ScGaO$_{3}$ in P6$_{3}$/mmc, -1.2% (11$\bar{2}$0) biaxial strain / LAK / computed minimum vertical band gap 4.138 eV
GdFe$_{4}$B in P6/mmm / PBE+U / ΔH$_{f}$ -0.21 eV/atom
GeHfO4 in Cmmm / MACE-MPA-0 (machine-learned potential) / arithmetic mean of the Voigt and Reuss shear moduli 104.3 GPa / VRH Young's modulus 265.4 GPa / isotropic Poisson ratio (VRH) 0.273 / v$_{L}$ (polycrystal) 6.545 km s⁻¹ / aggregate shear-wave velocity V$_{S}$ 3.659 km s⁻¹ / Debye temperature (elastic) 542.0 K
SnSiO$_{4}$ in Cmmm, +1% (010) biaxial strain / DFT-PBE / directionally averaged hole effective mass (harmonic mean) 1.416 m0
TaNbW$_{5}$Mo in R3m / SevenNet-l3i5 (machine-learned potential) / K$_{0}$ 271 GPa
Sb$_{2}$AlP$_{2}$As in Cm / r2SCAN+D3(BJ) (remark: doubtful: it includes the strain energy of another functional's geometry) / ΔH$_{f}$ 0.00 eV/atom
Nb2Mo2Se5S in Pm / DFT-PBE / volume 19.5 A^3/atom
SrSiSb in R3, at 1 GPa / DFT-PBEsol / volume 28.4 A^3/atom
PtNi$_{3}$Sn$_{2}$Si$_{2}$ in Pm / SevenNet-l3i5 (machine-learned potential) / ΔH$_{f}$ -0.43 eV/atom
InGa$_{3}$S$_{4}$ in P3m1, in the InGa$_{3}$Se$_{4}$ lattice / PBE+D3(BJ) / arithmetic mean of the Voigt and Reuss shear moduli 12.27 GPa / VRH Young's modulus 27.70 GPa / elastic stiffness constant C$_{11}$ 68.78 GPa / elastic stiffness constant C$_{12}$ 11.88 GPa / elastic stiffness constant C$_{13}$ 0.28 GPa
SnGe$_{2}$Te$_{3}$ in I4/mmm, at 1.5 GPa / PET-OMat-S (machine-learned potential) / volume 28.2 A^3/atom
A15 vanadium-gallium / DFT-PBEsol (remark: doubtful) / magnetization M 0.05 μB per atom
alpha-quartz SiO2 in P3221, at 5 GPa / PBE+D3(BJ) / computed minimum vertical band gap 6.271 eV; vs measured: SiO2 (P42/mnm) at ambient pressure: optical gap = 8.75 eV (single crystal, 290 K, optical absorption threshold)
HfNbRu$_{2}$Mo$_{4}$ in P4/mmm / SevenNet-0 (machine-learned potential) / lowest optical-branch frequency at the BZ center (negative for an imaginary mode) 20.77 1/cm
Ta$_{3}$NbV$_{2}$N$_{6}$ in P321, +1.6% (0001) biaxial strain / DFT-PBEsol / density of states N(E) averaged over approximately E$_{F}$ ± 0.4 eV 0.222 states/eV per atom / strain-induced change in total energy 11.09 meV per atom / average in-plane stress (tensile positive) 10.50 GPa
TiNbRuAl in F-43m, at 10 GPa / DFT-PBE / volume 15.1 A^3/atom